Computed values

Ga₇P₅As₂ in R3m, rhombohedral; GW (G0W0@r2SCAN); calculated energy band gap: 1.86 eV
Hf₃Se₂ in I4/mmm, tetragonal, +1.5% uniaxial strain along [110]; HSE06+D3(BJ); calculated energy band gap: 0.00 eV
Zr₂CO in R3̄m, rhombohedral, +1% uniaxial strain along [0001], other dimensions held; HSE06; calculated energy band gap: 0.00 eV
LiTiTe₂ in P3̄m1, trigonal; GAM; calculated energy band gap: 0.00 eV
SnSi₅ in P3m1, trigonal; r2SCAN; calculated energy band gap: 0.17 eV
Cu10InSn in C2/m, -1.6% biaxial strain in the (010) plane; OFR2; calculated energy band gap: 0.00 eV
BaNiPF in P4/nmm, tetragonal, +0.8% biaxial strain in the (001) plane; HSE06; calculated energy band gap: 0.00 eV
ordered CdS₀.₈Se₀.₂ in I4̄, tetragonal; DSH; calculated energy band gap: 2.44 eV
ZrPd₃Au₂ in Cmmm, orthorhombic, +2% biaxial strain in the (001) plane; PBEsol; calculated energy band gap: 0.00 eV
NaCl-type RbH; WC; calculated energy band gap: 2.78 eV [measured: band gap 4.91 eV (powder, optical transmission)]
Mo4C2SiGe in P-6m2; TM; calculated energy band gap: 0.00 eV
B₃N₂P in I4̄m2, tetragonal; SCAN; calculated energy band gap: 1.66 eV
CaCu₄In in F4̄3m, cubic, -1.5% uniaxial strain along [001]; LDA (VWN); calculated energy band gap: 0.00 eV
corundum-type In₂S₃, +1.5% shear strain between [0001] and [1-100]; r2SCAN+rVV10; calculated energy band gap: 1.08 eV [measured: unstrained In2S3 (β, I41/amd): band gap 2.0 eV]
NaAuO₂ in C2/m, monoclinic; HLE17; calculated energy band gap: 1.64 eV
In₃Ga₃P₄Sb₂ in P3m1, trigonal; HISS+SOC (remark: doubtful: so small a gap may close between the k-points); calculated energy band gap: 0.03 eV
Mg5CdO6 in P4/mmm, on the lattice of Mg5ZnO6; HSE06; calculated energy band gap: 3.31 eV
HfSn₂Se₆ in C2/m, monoclinic, on the lattice of TiSn2Se6; HSE12; calculated energy band gap: 0.97 eV
ScTaC2 in R-3m; r2SCAN+SOC; calculated energy band gap: 0.00 eV
LaZr2Ga2 in I4/mmm; HSEsol; calculated energy band gap: 0.00 eV
Rb₄Li₂BiSb in Amm2, orthorhombic, +3% uniaxial strain along [001], other dimensions held; GW (G0W0@r2SCAN); calculated energy band gap: 1.26 eV
ordered EuFe₂As₀.₅P₁.₅ in Amm2, orthorhombic, on the lattice of Eu2Pd4AsP3; HSEsol; calculated energy band gap: 0.00 eV
NbVF₆ in I4/mmm, tetragonal, +1% uniaxial strain along [110]; AM05; calculated energy band gap: 0.00 eV
SrPdIn in P-6m2; HSE06; calculated energy band gap: 0.00 eV